According to PBEsol, ScNi4Zn (F-43m) (+0.75% biaxial strain parallel to (001)) has a cell volume per atom of 12.4 Å³ per atom.
At the MACE-MPA-0 (machine-learned potential) level, In3Ga4Sb4As3 (R3m) (+2.4% biaxial strain parallel to (0001)) shows a cell volume per atom of 30.9 Å³ per atom.
According to PBEsol, ordered In2.5Ga0.5Te4 (I-4) (at 2 gigapascals) has a cell volume per atom of 28.3 Å³ per atom.
According to AM05, Cu2ZnTiS4 (I-4) has a cell volume per atom of 18.5 Å³ per atom.
At the HSE06+D3(BJ) level, AlSI (P2_1/m) shows a cell volume per atom of 28.2 Å³ per atom.
At the MACE-MPA-0 (machine-learned potential) level, Mn2Pt2Ni3 (Cmmm) shows a cell volume per atom of 13.1 Å³ per atom.
According to MACE-MPA-0 (machine-learned potential), MgHg3Se2Te2 (Cmmm) has a cell volume per atom of 27.0 Å³ per atom.
At the r2SCAN+rVV10 level, TiSTe (Aem2) shows a cell volume per atom of 24.2 Å³ per atom.
According to PBEsol, LuVO3 perovskite (at 15 gigapascals) has a cell volume per atom of 10.0 Å³ per atom.
At the PBEsol level, K6O2ClBr (Cmmm) shows a cell volume per atom of 27.0 Å³ per atom.
Experimentally, unstrained Cr2B (I4/mcm) has a volume of 9.67 Å³/atom (diffraction). At the PBEsol level, orthorhombic dichromium boride (+2.4% biaxial strain parallel to (001)) shows a cell volume per atom of 9.4 Å³ per atom.
In experiments on unstrained NiGe (Pnma), the volume is 13.40 Å³/atom (diffraction). According to r²SCAN, orthorhombic NiGe (Pnma) (+1% biaxial strain in the (001) plane) has a cell volume per atom of 13.4 Å³ per atom.
According to r2SCAN+D3(BJ), Bi2SbGaS6 (R3m) has a cell volume per atom of 23.7 Å³ per atom.
At the HSE06+D3 level, ruthenium tetraoxide (RuO4) (C2/c) (-1% biaxial strain parallel to (001)) shows a cell volume per atom of 16.1 Å³ per atom.
In the lab, PbBPO5 (P3121) shows a volume of 11.55 Å³/atom (diffraction). According to PBEsol, stillwellite-type lead borophosphate has a cell volume per atom of 11.9 Å³ per atom.
According to PBEsol, Mn5FeC2 (Pmn2_1) (at 6 gigapascals) has a cell volume per atom of 8.6 Å³ per atom.